Simulation summary

| crystal | space group | case | theory | remark | result | experiment |
|---|---|---|---|---|---|---|
| WV2O6 | C2 | - | PBEsol | not the ground state | electronic DOS in a window of about ±0.2 eV centered on the Fermi energy 0.411 states/eV per atom; spin polarisation in the vicinity of the Fermi level 56.94 %; maximum local spin moment 1.277 Bohr magnetons | WV2O6 (P42/mnm): ordered moment 0.9 μB (for V, neutron powder diffraction) |
| B2Br3I3 | Pm | P = 4 GPa | HSE06+D3 | - | computed band-gap energy 3.35 eV | - |
| Sc2NbMo3 | R-3m | - | LDA (VWN)+SOC | - | electronic DOS in a window of about ±0.2 eV centered on the Fermi energy 1.303 states/eV per atom | - |
| Ta4VFe | C2/m | - | HSE06 | doubtful | V/N 16.5 Å3/atom | - |
| Cr6InSi | Pm-3 | -1% (001) biaxial strain | PET-OMat-S (machine-learned potential) | - | strain energy 2.872 meV/atom; average of the two in-plane principal stresses (tension taken as positive) -3.688 GPa | - |
| SrPbHf2O6 | Imm2 | - | r2SCAN | - | ΔE_f -3.30 eV/atom | - |
| HfCrN | P4/nmm | - | r2SCAN | - | ΔE_f -1.14 eV/atom | - |
| W3Mo5 | Imm2 | - | PBEsol | - | Debye temperature derived from elastic moduli 422.1 K | - |
| C25H23NO | C2 | - | PBEsol+D3(BJ) | doubtful: it includes the strain energy of another functional's geometry | ΔE_f -0.05 eV/atom | - |
| Sc2Au2Zn3 | C2/m | -1.2% (100) biaxial strain | PBEsol | - | electronic DOS in a window of about ±0.2 eV centered on the Fermi energy 0.543 states/eV per atom; strain energy 2.443 meV/atom; average of the two in-plane principal stresses (tension taken as positive) -1.795 GPa | - |
| InGaTeS | R3m | Cm atomic arrangement with 100% mixed pairs | TASK | - | m_e* 0.24 m0 | - |
| HfZr3TiO10 | R3m | - | PBEsol | - | m_e* 2.79 m0 | - |
| Cd2Hg2Se3S | Pm | - | HSE06 | - | density 6.546 g/cm³; ⟨d_NN⟩ 2.613 Å; cell parameter a 6.095 Å; lattice parameter b 4.318 Å; cell parameter along the c axis 8.626 Å; β (conventional cell) 90.01 ° | - |
| RbCuZnS2 | Cmme | - | AM05 | - | computed band-gap energy 2.18 eV | - |
| Cr2Pd3Pt5 | Pm | in the ferromagnetic phase | PBEsol+SOC | - | electronic DOS in a window of about ±0.2 eV centered on the Fermi energy 1.296 states/eV per atom; maximum local spin moment 2.480 Bohr magnetons; maximum magnitude of the site-projected orbital moment 0.083 Bohr magnetons | - |
| HfGa2-type TiAl2 | - | P = 10 GPa | r2SCAN | - | cell parameter a 3.852 Å; cell parameter along the c axis 23.59 Å; density 3.866 g/cm³; ⟨d_NN⟩ 2.666 Å; min. Ti–1NN distance 2.666 Å; maximum distance from Ti to its first-shell neighbors 2.929 Å | TiAl2 (I41/amd) at ambient pressure: density 3.512 g/cm³ (X-ray density); TiAl2 (η, HfGa2 type, I41/amd) at ambient pressure: a = 3.971 Å |
| CrAs2 | C2/m | - | PBEsol+SOC | - | electronic DOS in a window of about ±0.2 eV centered on the Fermi energy 0.477 states/eV per atom | - |
| Ca2SSe | I-42d | - | AM05 | - | ΔE_f -1.86 eV/atom | - |
| CeNiSi | I41md | - | PBEsol | - | cell parameter a 3.955 Å; cell parameter along the c axis 13.94 Å; density 6.913 g/cm³; ⟨d_NN⟩ 2.537 Å | - |
| Ca2BiNbO6 | C2/m | - | PBEsol | - | V/N 13.8 Å3/atom | - |
| MoCrPt6 | P4/mmm | - | r2SCAN | - | total magnetic moment per atom 0.58 Bohr magnetons per atom | - |
| VPt | Pm-3m | keeping the TiPt lattice | PBEsol | doubtful: two programs disagree under PBEsol | reflectivity R(λ = 589 nm) 51.13 %; real part of the complex refractive index at 589 nm 1.620; real part of the complex refractive index at 193 nm 1.549; extinction coefficient at 193 nm 2.100 | - |
| YScSb | I4/mmm | - | PBEsol | - | C33 147.3 GPa; C44 41.43 GPa; Poisson's ratio (Voigt–Reuss–Hill average) 0.264; longitudinal acoustic velocity (polycrystalline average) 4.807 km s⁻¹; polycrystalline transverse sound velocity 2.724 km s⁻¹; Debye temperature derived from elastic moduli 309.1 K | - |
| La2Ni4ZnAl3 | P-4m2 | - | PBEsol | - | V/N 17.1 Å3/atom | - |